DFT results

formula; symmetry; case; method; remark; result; experiment
SnC (tin carbide); P6_3mc, No. 186; neutral tin-site vacancy (site 2 of 2), periodic cell with 32 atoms; DFT-PBEsol; -; "mean outward shift of the defect site's first shell of neighbours 0.215 Å; largest shift of a host atom 0.230 Å"; -
NNi3Ru; C2/m, No. 12; (010)-oriented surface, 11.8-Å-thick slab; r2SCAN+rVV10; -; work function 5.0 eV; -
AlTaO4 (aluminum tantalate); C2/m, No. 12; (110)-oriented surface, 3.6-Å-thick slab; HSE06@PBE; -; ionization potential 8.6 eV; -
WGe2 (tungsten digermanide); I4/mmm, No. 139; (001)-oriented surface, 4.1-Å-thick slab; r2SCAN+rVV10; -; work function 4.7 eV; -
BiGaMg4; R-3m, No. 166; aluminum substitutional on magnesium (10-fold site), 1 of 16 replaced; DFT-PBE; doubtful: the cell isn't fully relaxed; substitution energy 0.6 eV; -
BaCClNS; P2_1/m, No. 11; (010)-oriented surface, 6.9-Å-thick slab; DFT-PBE; -; ionization potential 5.4 eV; -
TiVO4; Pmn21; (100) surface, 3.7 Å film; DFT-PBEsol; -; surface energy 0.4 J/m2; -
β-NaS; P63/mmc; (11-20) surface, 11.2 Å film; DFT-PBEsol; -; ionization potential 4.1 eV; -
CaSb2; P21/m; (010) surface, 10.7 Å film; PBE+D3(BJ); -; density of states within about 0.2 eV of the Fermi level 0.610 states/eV per atom; -
AlInO3; R3c, No. 161; (11-20)-oriented surface, 5.2-Å-thick slab; hybrid DFT (HSE06); -; electron affinity 4.4 eV; -
Mo3Se8W; P-6m2, No. 187; neutral selenium-site vacancy (site 3 of 4), 36-atom supercell, referenced to the pure elements; r2SCAN+D3(BJ); -; formation energy 3.2 eV; -
Ni17Th2; P6_3/mmc, No. 194; neutral thorium-site vacancy (20-fold site), 38-atom supercell, Th-rich conditions; PET-OMat-S (machine-learned potential); -; formation energy 5.8 eV; -
Na5Li3O4; P-43m; -; mBJ; doubtful; hole mass (harmonic mean over directions) 3.106 m_e; -
2H-tungsten disulfide; P6_3/mmc, No. 194; 2D sheet, 3 monolayers; DFT (LDA); -; electron affinity 4.3 eV; WS2 (R3m): electron affinity 3.62 eV (film, 1 layer, inverse photoemission with UPS)
Be2Li; Fd-3m; neutral Be vacancy, 48-atom cell; DFT-PBE; -; "mean outward shift of the defect site's first shell of neighbours 0.026 Å; largest shift of a host atom 0.045 Å"; -
As2BaNi2; C2/m, No. 12; -; optB88-vdW; -; density of states within about 0.2 eV of the Fermi level 0.706 states/eV per atom; -